Simulation summary

We ran PBE+D3 on monoclinic InGa₂Al₂AsP₄ (Cm, #8) (remark: doubtful: it includes the strain energy of another functional's geometry) and found that its ΔHf is -0.45 eV/atom.
We ran DFT-r2SCAN on monoclinic Ga₄AlP₄N (Cm, #8) (remark: doubtful: it includes the strain energy of another functional's geometry) and found that its ΔHf is -0.48 eV/atom.
In the lab, PtGe (Pnma) shows a formation enthalpy of -91 kJ/mol (by direct synthesis calorimetry). We ran DFT-PBE on MnP-type platinum monogermanide (Pnma, #62) and found that its ΔHf is -0.47 eV/atom.
When hexagonal HfNbN₂ (P6̄m2, #187) is calculated with DFT-PBE, the ΔHf is -1.40 eV/atom.
When orthorhombic GeSi₃C₃Sn (Pmm2, #25) is calculated with DFT-r2SCAN, the ΔHf is 0.21 eV/atom.
We ran DFT-r2SCAN on hexagonal Mo₃TlTe₃ (P6₃/m, #176) (remark: doubtful: it includes the strain energy of another functional's geometry) and found that its ΔHf is -0.35 eV/atom.
We ran rev-vdW-DF2 on a 2D sheet of monoclinic NiPO₃ (C2/m, #12) (layer number N = 1) (remark: not the ground state) and found that its ΔHf is -1.37 eV/atom.
We ran DFT-PBE on a 2D sheet of monoclinic W₂MoS₃Se₃ (Cm, #8) (layer number N = 1) (remark: doubtful: it includes the strain energy of another functional's geometry) and found that its ΔHf is -0.72 eV/atom.
We ran DFT-PBEsol on TaVNbN3 (P3) and found that its ΔHf is -1.29 eV/atom.
When orthorhombic Cs₂Rb₃KBr₆ (Cmmm, #65) is calculated with PBE+D3(BJ), the ΔHf is -1.96 eV/atom.
When monoclinic HfZrTi₂O₈ (Pm, #6) is calculated with DFT-PBEsol, the ΔHf is -3.19 eV/atom.
When orthorhombic SnSi₄C₅ (Imm2, #44) is calculated with revPBE (remark: doubtful: it includes the strain energy of another functional's geometry), the ΔHf is 0.05 eV/atom.
We ran SevenNet-0 (machine-learned potential) on monoclinic Sb₃GaS₄Te₂ (Cm, #8) (remark: doubtful: it includes the strain energy of another functional's geometry) and found that its ΔHf is -0.23 eV/atom.
When monoclinic MgZnCd₄O₆ (Cm, #8) is calculated with DFT-PBE, the ΔHf is -1.33 eV/atom.
Measurements on HfTiO4 (orthorhombic alpha-PbO2 type, disordered, Pbcn) find a formation enthalpy of -2034 kJ/mol (powder, 298 K, oxide-melt solution calorimetry with tabulated oxide enthalpies). When tetragonal hafnium titanate (I4₁md, #109) is calculated with DFT-PBEsol, the ΔHf is -3.37 eV/atom.
We ran BLYP on orthorhombic SrZrAl₂Ge₂ (Imm2, #44) (remark: doubtful: it includes the strain energy of another functional's geometry) and found that its ΔHf is -0.33 eV/atom.
When tetragonal Fe₂SSe (P4mm, #99) is calculated with rev-vdW-DF2, the ΔHf is -0.46 eV/atom.
We ran DFT-PBE on Na2TaNbS6 (R3) and found that its ΔHf is -0.93 eV/atom.
We ran DFT-PBEsol on monoclinic Pb₄Se₃Te (C2/m, #12) and found that its ΔHf is -0.49 eV/atom.
In experiments on ZnS (F-43m), the formation enthalpy is -1.0674 eV/atom (298 K, more stable of two crystalline forms). We ran PET-OMAD-S+D3(BJ) (machine-learned potential) on wurtzite ZnS (P63mc) and found that its ΔHf is -0.87 eV/atom.
When monoclinic Ta₁₀NbV (C2/m, #12) is calculated with PET-OMAD-S (machine-learned potential), the ΔHf is 0.02 eV/atom.
We ran DFT-PBE on D022 NbGa₃ (remark: doubtful: it includes the strain energy of another functional's geometry) and found that its ΔHf is -0.28 eV/atom.
Experiment gives MgO (NaCl type, Fm-3m) a formation enthalpy of -601.7 kJ/mol (298 K). When h-MgO (P63/mmc) is calculated with DFT-PBE, the ΔHf is -2.65 eV/atom.
When a sheet of Sn2PbGeSe4 is calculated with SCAN (remark: doubtful: it includes the strain energy of another functional's geometry), the ΔHf is -0.30 eV/atom.